DFT results

When PtCoOSe (R3m) (+1.5% uniaxial strain along [1-100]) is calculated with MACE-MPA-0 (machine-learned potential) (remark: doubtful: it relaxed to a cell whose proportions differ from the given one's by over 8%), the V/N is 15 Å^3/atom.
We ran GGA-PBEsol on tetragonal ordered InP0.5As0.5 (P-4m2) and found that its lowest Γ-point phonon frequency excluding acoustic modes (imaginary reported as negative) is 55.64 1/cm.
When Ba2BiNbO6 (P4/mmm) is calculated with revPBE, the density of states within about 0.2 eV of the Fermi energy is 0.105 states/eV per atom.
We ran MACE-MPA-0 (machine-learned potential) on Zn2HfSnO6 (R3) (+2% biaxial strain in the (0001) plane, other dimensions held) and found that its total energy per atom referenced to zero strain is 11.58 meV atom⁻¹ and its mean in-plane stress (negative in compression) is 7.819 GPa.
We ran r²SCAN on MgSiO3 (R3c) and found that its bulk elastic modulus is 243 GPa. Experimentally, MgSiO3 (akimotoite) has a bulk modulus of 212 GPa (adiabatic).
When NiAs-type NiTe ((0001) plane strained biaxially by +0.5%) is calculated with r²SCAN, the V/N is 18 Å^3/atom. Measurements on unstrained NiTe (P63/mmc) find a volume of 18.15 Å³/atom (diffraction).
When rocksalt VN (Fm-3m) is calculated with PET-OMAD-S (machine-learned potential), the longitudinal acoustic velocity (polycrystalline average) is 9.080 km s⁻¹, the transverse sound velocity v_t of the polycrystalline aggregate is 4.906 km s⁻¹ and the Debye temperature derived from elastic moduli is 801.0 K. Experimentally, it has a Debye temperature of 527 K (NaCl type, 298 K, diffraction, X-ray Debye-Waller factors).
We ran PET-OMat-S (machine-learned potential) on trigonal Al2BN3 (P3m1) (P = 2 GPa) and found that its V/N is 9 Å^3/atom.
When orthorhombic tridymite (SiO2) (C222_1) is calculated with HSE06@PBE, the theoretical bandgap is 7.4 eV. In experiments on SiO2 (hexagonal, P3121), the band gap is 8.9 eV (direct).
We ran GGA-PBEsol on orthorhombic strontium scandium hafnium oxide (SrSc2HfO6) (Imm2) and found that its mass per unit volume is 6.006 g/cm3, its mean nearest-neighbour distance is 2.062 Å, its lattice parameter a is 5.753 Å, its lattice constant b is 7.933 Å, its c is 5.477 Å and its average distance from the Sc site to its 6 nearest neighbors is 2.106 Å.
When orthorhombic potassium barium silicide (K2BaSi4) (Ima2) is calculated with GGA-PBE, the CBM effective mass is 0.75 mₑ.
When cubic intermetallic Ta6PtAl (Pm-3) is calculated with PET-OMAD-S (machine-learned potential), the V/N is 17 Å^3/atom.
We ran GGA-PBEsol on orthorhombic Cs2Ba2Cl3Br3 (Pmm2) (remark: doubtful) and found that its harmonic mean of the directional hole effective masses is 2.207 mₑ.
When tetragonal sodium silver palladium hydride (NaAgPdH4) (I-4m2) is calculated with PET-OMAD-S (machine-learned potential), the formation energy from the elements is -0.1 eV/atom.
We ran AM05 on LuYSc2O6 (P4/mmm) and found that its CBM effective mass is 0.54 mₑ.
When monoclinic hafnium zirconium nickel silicide (Hf2ZrNiSi4) (Pm) (under uniaxial strain of -1% in the [010] direction) is calculated with r²SCAN, the V/N is 16 Å^3/atom.
We ran WC on cubic intermetallic Au2AgCu (Fm-3m) and found that its density of states within about 0.2 eV of the Fermi energy is 0.278 states/eV per atom and its average band velocity magnitude at E_F is 12.51 10⁵ m/s.
When trigonal intermetallic TiMo3Fe8 (P3m1) is calculated with WC, the density of states within about 0.4 eV of the Fermi energy is 1.385 states/eV per atom.
When orthorhombic scandium indium aluminum nitride (Sc2InAl2N5) (Immm) is calculated with GGA-PBE (remark: doubtful), the harmonic mean of the directional hole effective masses is 0.512 mₑ.
We ran LDA on monoclinic Sc4GeO8 (C2/m) (remark: doubtful) and found that its harmonic mean of the directional hole effective masses is 6.482 mₑ.
We ran GGA-PBEsol on Ba3SrHf2O8 (Amm2) (remark: doubtful) and found that its CBM effective mass is 0.50 mₑ.
We ran GGA-PBEsol on monoclinic ordered Mg0.375Zn0.625O (Cm) ((100) plane strained biaxially by -1.5%) and found that its harmonic mean of the directional hole effective masses is 0.701 mₑ, its total energy per atom referenced to zero strain is 3.681 meV atom⁻¹ and its mean in-plane stress (negative in compression) is -3.203 GPa.
When ZrPtSi (F-43m) is calculated with optB88-vdW, the formation energy from the elements is -1.0 eV/atom.
When orthorhombic In2AlGaAsSb3 (Amm2) (+3.6% shear, axes [001] and [010]) is calculated with GGA-PBEsol, the mean nearest-neighbour distance is 2.630 Å, the minimum distance from In to its nearest neighbors is 2.644 Å and the longest In–X distance (X = first-shell neighbor) is 2.801 Å.